Simulation summary

1. tetragonal CaMnAsH (P4/nmm): DFT-PBEsol a-axis lattice constant 3.784 Å, unit-cell parameter c 8.135 Å, crystal density 4.873 g cm⁻³, mean distance to the closest neighbouring atom 2.310 Å, shortest interatomic distance d_min 2.240 Å
2. rhombohedral Zr2ZnN (R-3m), Zr-site Ti (Ti_Zr), 1 in 14: DFT-r2SCAN a-axis lattice constant 3.261 Å, unit-cell parameter c 20.59 Å, average distance from the dopant site to its 3 nearest neighbors 2.082 Å, volumetric strain based on volume per atom -1.729 %
3. tetragonal Ti2MnIr2NiAl2 (P-4m2), Ir-site Pt (Pt_Ir) (site 1 of 2), 1 in 8: DFT-r2SCAN a-axis lattice constant 4.208 Å, unit-cell parameter c 6.057 Å, average distance from the dopant site to its 8 nearest neighbors 2.600 Å, volumetric strain based on volume per atom 0.289 %
4. cubic MnRuNiAl (F-43m): DFT-r2SCAN a-axis lattice constant 5.875 Å
5. tetragonal Ga2Se2Te (I41md): DFT-r2SCAN a-axis lattice constant 7.344 Å, unit-cell parameter c 10.82 Å; vs experiment: a = 7.261, c = 10.72 Å (diffraction)
6. tetragonal V2WRh (P4/mmm): DFT-r2SCAN a-axis lattice constant 3.043 Å, unit-cell parameter c 6.056 Å, crystal density 11.51 g cm⁻³, mean distance to the closest neighbouring atom 2.620 Å, shortest interatomic distance d_min 2.609 Å
7. rhombohedral thorium nitride fluoride (R-3m), Th-site Ce (Ce_Th), 1 in 8: DFT-HSE06 a-axis lattice constant 3.981 Å, unit-cell parameter c 20.28 Å, average distance from the dopant site to its 8 nearest neighbors 2.495 Å, volumetric strain based on volume per atom -0.939 %
8. PtCu3 (Pm-3m), Zr substituting for Pt, 1 in 8: DFT-r2SCAN a-axis lattice constant 3.704 Å, average distance from the dopant site to its 12 nearest neighbors 2.662 Å, volumetric strain based on volume per atom 1.662 %